DFT results

Within mBEEF, orthorhombic TaIrRhNi (Pmmm) is found to have a theoretical band gap E_g of 0.00 eV.

tetragonal Cu₂ZnSnSe₄ (CZTSe) (P4̄2m) was studied in MACE-MPA-0 (machine-learned potential), where its volume equals 23.9 Å3/atom. Experiment gives Cu2ZnSnSe4 (I-42m) a volume of 22.93 Å³/atom (diffraction).

Within B3PW91, rhombohedral LiLuTe₂ (R3̄m) is found to have a theoretical band gap E_g of 2.13 eV.

cubic LiMoOsGa (F4̄3m) was studied in GGA-PBEsol, where its isotropic Poisson ratio (VRH) equals 0.317, its longitudinal acoustic velocity (polycrystalline average) equals 5.361 km/s, its transverse acoustic velocity v_T in polycrystalline form equals 2.774 km/s and its Debye characteristic temperature from elastic data equals 387.8 K.

Within r²SCAN, rhombohedral CsYSTe (R3m) is found to have a low-frequency dielectric constant of 12.2.

Within r²SCAN, tetragonal Sr₂Ni₃P₄ (P4̄m2) is found to have a crystal density of 5.267 g/cm³, a mean nearest-neighbour distance of 2.457 Å, an a of 4.022 Å, a length of lattice vector c of 9.263 Å and a mean bond length between the Sr site and its 15 nearest neighbours of 3.104 Å.

Hg3ZnSeTe3 (Pmm2) (+2.4% biaxial strain in the (001) plane, other dimensions held) was studied in PET-OMAD-S (machine-learned potential), where its frequency of the lowest Γ-point optical mode (negative values denote imaginary frequencies) equals 21.54 1/cm.

Within PBEsol+DMFT, tetragonal SrYRu₂Ge₂ (P4mm) (constrained to the SrCaRu₂Ge₂ lattice) is found to have a theoretical band gap E_g of 0.00 eV.

trigonal ordered GaP₀.₅As₀.₅ (P3m1) was studied in MS-PBEl, where its theoretical band gap E_g equals 1.06 eV. Experimentally, GaP0.5As0.5 (alloy, F-43m) has a band gap of 2.05 eV.

monoclinic ordered Ga₀.₂₅Al₀.₇₅As₀.₅P₀.₂₅Sb₀.₂₅ (Pm) was studied in GGA-PBEsol, where its polycrystalline shear modulus in the Voigt-Reuss-Hill approximation equals 37.81 GPa, its VRH Young's modulus equals 95.63 GPa, its maximum zone-centre phonon frequency ω_max of the modelled cell equals 404.2 1/cm, its energy of mixing ΔE_mix (reference states: GaAl₃As₃Sb and GaAl₃P₃Sb, both in space group Amm2) equals 0.980 meV atom⁻¹, its isotropic Poisson ratio (VRH) equals 0.265 and its empirically predicted hardness H_V equals 5.709 GPa.

Within AM05, cubic Ti₃Ga (Pm3̄n) is found to have a volume of 15.7 Å3/atom. Measurements on Ti3Ga (P63/mmc) find a volume of 16.54 Å³/atom (diffraction).

rhombohedral KIrF₆ (potassium hexafluoroiridate(V)) (R3̄m) was studied in HSE, where its max. atomic spin moment m_s equals 1.124 Bohr magnetons.

orthorhombic ordered In₀.₇₅Al₀.₂₅As (Amm2) was studied in HISS, where its theoretical band gap E_g equals 1.32 eV.

monoclinic ZrTaTi₂Si₄ (Pm) was studied in r²SCAN, where its room-temperature resistivity equals 34.1 μΩ-cm.

orthorhombic Mn₆GaSn₂Si₃ (Cmmm) was studied in LDA, where its theoretical band gap E_g equals 0.00 eV.

Within GGA-PBEsol, tetragonal SrLa₂ (I4/mmm) is found to have a Debye characteristic temperature from elastic data of 154.6 K.

Within rVV10, tetradymite (Bi2Te2S) (R-3m) (+2.4% shear strain between [11-20] and [0001]) (remark: doubtful: the gap is so narrow that the bands may be crossed or inverted) is found to have a theoretical minimum direct band gap of 0.137 eV. As measured, unstrained Bi2Te2S (R-3m) has a band gap of 0.22 eV (polycrystal, from the Seebeck coefficient against temperature).

tetragonal SrRu₂GeAs (I4mm) was studied in PBEsol+DMFT, where its largest persistent d-electron local moment in the paramagnet equals 0.101 Bohr magnetons, its maximum instantaneous local moment of a d shell equals 1.439 Bohr magnetons and its QP mass enhancement equals 1.128.

tetragonal LaAgSi (I4₁md) (biaxially strained by -1.2% in the (001) plane) was studied in GGA-PBEsol, where its volume equals 22.6 Å3/atom.

MgScHf (I4mm) was studied in r²SCAN, where its volume equals 22.9 Å3/atom.

rhombohedral ordered GeS₀.₂Se₀.₄Te₀.₄ (R3m) (biaxially strained by +2% in the (0001) plane) was studied in GGA-PBEsol, where its elastic strain energy equals 6.183 meV atom⁻¹ and its direction-averaged in-plane stress σ_ip (positive for tension) equals 2.090 GPa.

orthorhombic ordered CdSe₀.₂Te₀.₈ (Imm2) was studied in PET-OMat-S (machine-learned potential), where its polycrystalline shear modulus in the Voigt-Reuss-Hill approximation equals 13.87 GPa, its VRH Young's modulus equals 36.85 GPa, its isotropic Poisson ratio (VRH) equals 0.328, its longitudinal acoustic velocity (polycrystalline average) equals 3.152 km/s, its transverse acoustic velocity v_T in polycrystalline form equals 1.593 km/s and its Debye characteristic temperature from elastic data equals 162.6 K.

RbK3Tl2I6 (C2) was studied in r²SCAN, where its maximum zone-centre phonon frequency ω_max of the modelled cell equals 117.2 1/cm and its energy of mixing ΔE_mix (reference states: K₂TlI₃ and Rb₂TlI₃, both in space group Immm) equals 0.830 meV atom⁻¹.

Within SevenNet-0 (machine-learned potential), tetragonal AgRu₇ (P4/mmm) is found to have a frequency of the lowest Γ-point optical mode (negative values denote imaginary frequencies) of -105.2 1/cm.

tetragonal ordered Mg₀.₅Hg₀.₅GeAs₂ (I4̄) (+1.2% strain applied along the [001] axis) was studied in GGA-PBEsol, where its frequency of the lowest Γ-point optical mode (negative values denote imaginary frequencies) equals 37.16 1/cm.

rhombohedral Cd₃Zn₄Se₇ (R3m) (biaxially strained by +2% in the (0001) plane) was studied in r²SCAN, where its volume equals 25.9 Å3/atom.

Within PET-MAD-S 1.6 (machine-learned potential), trigonal W₂TiSiC₄ (P3m1) (remark: without LO-TO splitting) is found to have a highest phonon wavenumber at q = 0 (without LO–TO splitting) of 767 1/cm.

trigonal ordered Hf₀.₅Zr₀.₅STe (P3̄m1) (biaxially strained by +1.5% in the (0001) plane) was studied in r2SCAN+rVV10, where its frequency of the lowest Γ-point optical mode (negative values denote imaginary frequencies) equals 24.93 1/cm.

Within HSE06+D3(BJ), monoclinic Rh₃P₃I₄Cl₂ (Cm) is found to have an energy of mixing ΔE_mix (reference states: RhPCl₂ and RhPI₂, both in space group P3m1) of 0.273 meV atom⁻¹.

Within r²SCAN, monoclinic SrAl₂O₄ (strontium aluminate) (P2₁/m) is found to have a bulk modulus K of 158 GPa.

Within revM06, cubic LiGaC (F4̄3m) is found to have a theoretical band gap E_g of 3.03 eV.

orthorhombic ordered Ga₀.₅Al₀.₅As (Pmm2) was studied in r2SCAN-L, where its formation energy per atom equals -0.51 eV atom⁻¹.